Computed values

When lithium copper cadmium chloride (Li2CuCdCl6) (space group C2/c) is calculated with r2SCAN+U, the net magnetization is 0.10 Bohr magnetons per atom. We ran r2SCAN+U+rVV10 on rubidium vanadium chloride (Rb2V3Cl8) (space group C2/m) and found that its net magnetization is 0.23 Bohr magnetons per atom. When UO2(H2PO2)2·H2O (space group P21/c) is calculated with r2SCAN+rVV10, the net magnetization is 0.00 Bohr magnetons per atom. We ran r2SCAN meta-GGA on K2LiCdF6 (space group Fm-3m) and found that its net magnetization is 0.10 Bohr magnetons per atom. We ran r2SCAN+U on Sr2La2CuMnO8 (space group P4/mmm) and found that its net magnetization is 0.00 Bohr magnetons per atom. We ran r2SCAN meta-GGA on ScCrP (space group P-62m) and found that its net magnetization is 0.00 Bohr magnetons per atom. Measurements on NiTiO3 (R-3) find a saturation moment per atom of 0.446 μB (in a saturating field, 1.5 K, pulsed-field magnetisation). When nickel titanium trioxide (NiTiO3) (space group P1) is calculated with r2SCAN+U, the net magnetization is 0.07 Bohr magnetons per atom. When barium gadolinium platinum oxide (Ba4GdPt3O12) (space group C2/m) is calculated with r2SCAN meta-GGA, the net magnetization is 0.30 Bohr magnetons per atom.